CuSiO3 [Pmma], Nb substituting for Si, 1 in 8
functional: r²SCAN+rVV10
remark: not the ground state
cell parameter a: 8.268 Å
cell length b: 2.884 Å
unit-cell parameter c: 4.766 Å
average bond length at the dopant site (4 nearest neighbors): 1.861 Å
relative change in mean atomic volume: 1.468 %

delafossite ScCuO2 [No. 166]
functional: DFT (PBEsol)
cell parameter a: 3.202 Å
unit-cell parameter c: 16.93 Å
measured: a = 3.22, c = 17.099 Å (delafossite)

CdZnSi2As4 [I-4]
functional: DFT (PBEsol)
cell parameter a: 5.733 Å
unit-cell parameter c: 10.99 Å
crystal density: 4.907 g/cc
average nearest-neighbor distance: 2.409 Å
mean nearest-neighbour (NN) distance of silicon for a coordination number of 4: 2.372 Å

Rh3P2 [No. 21], Bi_P defect, 1 in 12
functional: r2SCAN meta-GGA
cell parameter a: 4.880 Å
cell length b: 4.698 Å
unit-cell parameter c: 6.264 Å
average bond length at the dopant site (7 nearest neighbors): 2.725 Å
relative change in mean atomic volume: 3.360 %

Y6SiTe3S2 [No. 12]
functional: r2SCAN meta-GGA
cell parameter a: 7.137 Å
cell length b: 12.36 Å
unit-cell parameter c: 7.426 Å

In5As3S3 [No. 6], Zn_In defect (next to 4 As), 1 in 15
functional: r2SCAN meta-GGA
cell parameter a: 4.132 Å
cell length b: 12.49 Å
unit-cell parameter c: 5.982 Å
average bond length at the dopant site (4 nearest neighbors): 2.453 Å
relative change in mean atomic volume: -1.984 %

Cu2HgSiS4 [Pmn21]
functional: HSE06 hybrid DFT
cell parameter a: 7.629 Å
cell length b: 6.517 Å
unit-cell parameter c: 6.290 Å
measured: a = 7.592, b = 6.484, c = 6.269 Å (cell quoted from ICSD entry 627928, on the paper's own axes)

Ti5Ru4Ga [No. 123], Sn_Ga defect, 1 in 4
functional: r2SCAN meta-GGA
cell parameter a: 3.082 Å
unit-cell parameter c: 15.57 Å
average bond length at the dopant site (14 nearest neighbors): 2.947 Å
relative change in mean atomic volume: 1.257 %

calcium nitride (Ca3N2) [No. 167]
functional: r2SCAN meta-GGA
cell parameter a: 6.161 Å
unit-cell parameter c: 16.51 Å
crystal density: 2.721 g/cc
average nearest-neighbor distance: 2.402 Å
shortest interatomic contact: 2.402 Å
measured: a = 6.199, c = 16.63 Å; Ca3N2 (β, pseudohexagonal): density 2.67 g/cm³ (theoretical density)

In2SeS [No. 44]
functional: r²SCAN+D3(BJ)
cell parameter a: 3.948 Å
cell length b: 33.40 Å
unit-cell parameter c: 6.825 Å

MgBi2O6 [No. 136], Na_Bi defect, 1 in 8
functional: r2SCAN meta-GGA
cell parameter a: 4.857 Å
unit-cell parameter c: 9.861 Å
average bond length at the dopant site (6 nearest neighbors): 2.264 Å
relative change in mean atomic volume: 1.603 %

L10 VIr [No. 123], Zn_Ir defect, 1 in 16
functional: r2SCAN meta-GGA
cell parameter a: 2.732 Å
unit-cell parameter c: 3.655 Å
average bond length at the dopant site (12 nearest neighbors): 2.722 Å
relative change in mean atomic volume: 0.002 %

La2Hf [No. 71]
functional: r2SCAN meta-GGA
cell parameter a: 3.445 Å
cell length b: 4.986 Å
unit-cell parameter c: 10.62 Å
crystal density: 8.307 g/cc
average nearest-neighbor distance: 3.354 Å
mean nearest-neighbour (NN) distance of hafnium for a coordination number of 12: 3.485 Å

Sc7InN8 [No. 47], C_N defect (site 2 of 5), 1 in 16
functional: r2SCAN meta-GGA
cell parameter a: 3.205 Å
cell length b: 4.530 Å
unit-cell parameter c: 12.81 Å
average bond length at the dopant site (6 nearest neighbors): 2.287 Å
relative change in mean atomic volume: 0.776 %

ScZrRuGa [No. 99]
functional: r2SCAN meta-GGA
cell parameter a: 3.272 Å
unit-cell parameter c: 6.647 Å

HfZr2Ti2N5 [Immm]
functional: r2SCAN meta-GGA
cell parameter a: 3.145 Å
cell length b: 4.460 Å
unit-cell parameter c: 15.73 Å
crystal density: 7.926 g/cc
average nearest-neighbor distance: 2.198 Å
shortest interatomic contact: 2.177 Å